DFT results

compound	symmetry	functional	remark	formation energy from the elements [eV per atom]	measured
alpha-cobalt diiodide	P3̄m1	r²SCAN+rVV10	-	-0.24	formation enthalpy -21 kcal/mol (CdI2 type, 298 K)
L12 Fe₃Pt	Pm3̄m	HSEsol	-	-0.24	-
cubic Laves phase GdAl₂	-	rev-vdW-DF2	-	-0.55	-
CsCl-type ScCu	-	HSEsol	-	-0.25	-
HgIn2S4	Fd-3m	vdW-DF-cx	-	-0.51	-
cubic Hf3N4	I-43d	OFR2	-	-1.76	-
Ba₃GeS₅	Pnma	rev-vdW-DF2	-	-1.73	-
zinc-blende indium(III) phosphide	F4̄3m	r²SCAN0	-	-0.45	formation enthalpy -88.7 kJ/mol (298 K)
senarmontite (diantimony trioxide)	-	LAK	-	-1.45	formation enthalpy -1440.6 kJ/mol for Sb4O6, or -1.4931 eV/atom (cubic, 298 K)
Na₂ZnGe₂S₆	Cc	BLYP	it relaxed far from the starting structure	-0.76	-
Tl-2212 (Tl2212)	-	optB88-vdW	-	-1.75	-
M'-YTaO4	P2/c	DFT-r2SCAN	-	-3.56	formation enthalpy -2067 kJ/mol (M' monoclinic, powder, 298 K, oxide melt solution calorimetry with literature oxide enthalpies)
GdPt	Pnma	BEEF-vdW	-	-1.22	formation enthalpy -218.6 kJ/mol (powder, direct synthesis calorimetry)
europium(III) tungstate	C2/c	r²SCAN+rVV10, corrected for spin-orbit coupling	-	-2.69	-
Na₂In₂SiS₆	Cc	vdW-DF-cx	-	-0.87	-
AlB2-type HfB2	P6/mmm	DFT-r2SCAN	-	-1.07	formation enthalpy -336.6 kJ/mol (hexagonal, 298 K)